* ScNbO4 [P-4m2]: HSE06 computed direct gap E_g,dir 3.366 eV [experimental value: ScNbO4 (P2/c): optical gap 4.8 eV (from a fit with excitons, not a Tauc plot, at room temperature, by diffuse reflectance, on a powder)]
* ordered Hf0.5Ti0.5O2 [F-43m]: GW (G0W0 from PBE) computed direct gap E_g,dir 6.260 eV
* GaAlSb2 [Cm]: HSE06@PBE computed direct gap E_g,dir 1.349 eV
* ScGa2AlO6 [Cm]: HSE06 computed direct gap E_g,dir 4.478 eV
* Zn3S2Te [I-4m2], -4.5% biaxial strain in the (001) plane, other dimensions held: r²SCAN computed direct gap E_g,dir 1.812 eV
* Al6PAs3Sb2 [Cm]: HSE06@PBE computed direct gap E_g,dir 1.621 eV
* GeSnO3 [Pm-3m]: RPBE computed direct gap E_g,dir 2.491 eV
* In7PAs6 [R3], -1.5% biaxial strain in the (11-20) plane: HSE06 computed direct gap E_g,dir 0.625 eV
* ordered Sn0.125Si0.875 [P-43m], +1% uniaxial strain along [110]: GGA-PBEsol (remark: doubtful: the gap is so narrow that the bands may be crossed or inverted) computed direct gap E_g,dir 0.077 eV
* HfSiO4 [Cmmm], at 5 GPa: GW (G0W0 from PBE) computed direct gap E_g,dir 3.816 eV
* KLaBiTaO6 [P4mm]: HSE06 computed direct gap E_g,dir 2.939 eV
* Mg2SiO4 [Pbam]: HSE06@PBE computed direct gap E_g,dir 6.474 eV [experimental value: Mg2SiO4 (forsterite, Pnma): optical gap 7.5 eV (single crystal, onset of absorption, possibly excitonic, band gap may be higher, optical transmission)]
* β-CsCl: r²SCAN computed direct gap E_g,dir 5.558 eV [experimental value: CsCl (Pm-3m): band gap 8.2 eV]
* alpha-GeTe [R3m], -0.8% biaxial strain in the (10-10) plane: HSE06 computed direct gap E_g,dir 0.620 eV
* β-quartz SiO2, -2% biaxial strain in the (10-10) plane: HSE06@PBE computed direct gap E_g,dir 7.813 eV [experimental value: unstrained SiO2 (P42/mnm): optical gap 8.75 eV (single crystal, 290 K, optical absorption threshold)]
* Ba3Ti2PbO9 [Amm2], at 16 GPa: GGA-PBE computed direct gap E_g,dir 2.408 eV
* BaBiO2Br [I4mm], -2% uniaxial strain along [110]: HSE06@PBE computed direct gap E_g,dir 3.709 eV
* Ga2B3P5 [Imm2]: HSE06@PBE computed direct gap E_g,dir 1.463 eV
* Na4SiO4 [P-1]: HSE06 computed direct gap E_g,dir 4.878 eV
* tetragonal rutile SnO2: GGA-PBE computed direct gap E_g,dir 1.013 eV [experimental value: band gap 3.59 eV (rutile)]
* ordered AgTa0.5Nb0.5O3 [R3]: GGA-PBEsol computed direct gap E_g,dir 1.759 eV
* HfSnO4 [P-4m2], at 5 GPa: HSE06 computed direct gap E_g,dir 3.739 eV
* Ge2SbInS5 [P3m1]: HSE06 computed direct gap E_g,dir 1.004 eV
* ordered WSe0.25S1.75 [Cm]: GGA-PBEsol computed direct gap E_g,dir 1.414 eV